BLYP gives OsPSb in Pmn21 a directionally averaged hole effective mass (harmonic mean) of 0.842 m_e.

HSE06@PBE gives AlY3O6 in Cm a theoretical band gap of 5.00 eV.

LDA gives BiPO4 in Cmcm a theoretical smallest direct gap of 3.920 eV.

rev-vdW-DF2 predicts that PtPdSe2S2 in P21 (+3% uniaxial strain along [100]) (remark: doubtful) has a unit-cell edge length b of 7.580 Å.

HSE06@PBE predicts that SiGe5 in I-4m2 (at 4.5 GPa) has a theoretical band gap of 0.89 eV.

rev-vdW-DF2 gives CdSnSeTe in Pmn21 a V/N of 29.9 Å³/atom.

PET-MAD-S 1.6 (machine-learned potential) gives marcasite-type RuTe2 in Pnnm (+3.6% uniaxial strain along [100], other dimensions held) (remark: without LO-TO splitting) a highest optical phonon frequency at Γ of 212 cm-1. In the lab, unstrained RuTe2 (Pa-3) shows a highest zone-centre phonon of 247 cm⁻¹ (single crystal, 80 K, far-infrared reflectance peak).

PET-OMat-S (machine-learned potential) predicts that AlInP2 in P3m1 has a stiffness matrix element C44 of 32.83 GPa, a Poisson's ratio from the Hill-averaged bulk and shear moduli of 0.267, a hardness (Vickers, empirical estimate) of 5.733 GPa, a longitudinal wave velocity of the polycrystalline aggregate of 5.762 km s⁻¹, a transverse acoustic velocity vT in polycrystalline form of 3.248 km s⁻¹ and a θD from elastic constants of 375.6 K.

MACE-MPA-0 (machine-learned potential) gives IrRu in P4/mmm (+0.75% shear strain between [001] and [110]) (remark: without LO-TO splitting) a highest optical phonon frequency at Γ of 146 cm-1.

MACE-MPA-0 (machine-learned potential) predicts that IrAgCuAl9 in P4mm (+1.5% biaxial strain in the (001) plane) has a V/N of 15.4 Å³/atom.

GFN1-xTB (tight binding) gives Al2PAs in Cm (+0.5% uniaxial strain along [100]) a V/N of 21.5 Å³/atom.

PBEsol predicts that AlGa2Sb3 in C2/m (+1% biaxial strain in the (001) plane) has a V/N of 23.0 Å³/atom.

PBE0@PBE gives a sheet of SiPH6F a theoretical band gap of 7.11 eV.

PBEsol predicts that W3NbO8 in Cmmm (+4.5% uniaxial strain along [001]) (remark: doubtful: the cells may differ in a second way, such as a distortion that only some of them made, so their differences needn't come from the stated change) has an average strain perpendicular to the loading direction of -1.367 %.

HSE06@PBE predicts that YCl3 in P63/m (-2.4% uniaxial strain along [0001], other dimensions held) has a theoretical smallest direct gap of 5.336 eV.

PBE predicts that Cr3Ta2CN4 in P3m1 has a density ρ of 10.33 g/cm3, a nearest-neighbor distance averaged over all atoms of 2.093 Å, a unit-cell parameter a of 2.833 Å, a unit-cell edge length c of 13.55 Å and a Cr-site bond length averaged over the 6 nearest neighbours of 2.070 Å.

r2SCAN predicts that TaHf2C3 in C2/m has a unit-cell parameter a of 16.82 Å, a unit-cell edge length b of 3.231 Å, a unit-cell edge length c of 5.596 Å, a density ρ of 13.29 g/cm3 and a nearest-neighbor distance averaged over all atoms of 2.273 Å.

RPBE+U gives CoO in P42/mmc a magnetic moment of 1.49 μB per atom.

PBE gives B2 RuAl a V/N of 13.5 Å³/atom. In the lab, RuAl (Pm-3m) shows a volume of 13.39 Å³/atom (diffraction).

WC+SOC predicts that face-centered cubic Co has a magnetic moment of 1.61 μB per atom. In experiments on Co (Fm-3m), the saturation moment per atom is 1.7 μB (close-packed cubic).

HSE06@PBE gives a free-standing 2D crystal of MoWS2Se2 a theoretical band gap of 2.11 eV.

GFN1-xTB (tight binding) predicts that Mo3SnSe8 in P-6m2 (remark: doubtful: it relaxed to a cell whose proportions differ from the given one's by over 8%; without LO-TO splitting) has a highest optical phonon frequency at Γ of 287 cm-1.

HSE06 predicts that cubic BaTiO3 in Pm-3m has a theoretical band gap of 3.21 eV. Experimentally, BaTiO3 (Pm-3m) has a band gap of 3.41 eV (thermal gap from high-temperature equilibrium conductivity (above 600 C), conductivity minimum vs PO2).

PET-OMat-S (machine-learned potential) predicts that wurtzite ZnSe has a V/N of 23.6 Å³/atom. As measured, ZnSe (P63mc) has a volume of 22.39 Å³/atom (diffraction).